First-principles data

- BeZnSi2P4 in I-4: r²SCAN volume 17.8 Å³ per atom
- Sc2HfO5 in Cmcm: r²SCAN volume 13.4 Å³ per atom
- Ge2Te3 in R-3m: optB86b-vdW volume 27.1 Å³ per atom
- PbS in Pnma: HSE06+D3 volume 24.9 Å³ per atom; vs measured: PbS (Fm-3m): volume 26.15 Å³/atom (diffraction)
- SrNiSn3 in I4mm, #107: r²SCAN volume 24.6 Å³ per atom; vs measured: volume 24.44 Å³/atom (diffraction)
- MgHgSe2 in Pmn21, #31: r²SCAN volume 27.8 Å³ per atom
- Mn8Ge in Fmmm: r2SCAN+rVV10 volume 13.8 Å³ per atom
- ZrRh2Au in P4/mmm, #123: GGA-PBEsol volume 15.6 Å³ per atom
- SrMgBi2 in I4/mmm: r2SCAN+rVV10 volume 31.6 Å³ per atom
- Ti2AsTe2 in R-3m, #166: r2SCAN+rVV10 volume 23.0 Å³ per atom
- CaSeO3 in P21/c, #14: r²SCAN volume 14.2 Å³ per atom
- InGaTe in P3m1, #156: r2SCAN+rVV10 volume 26.9 Å³ per atom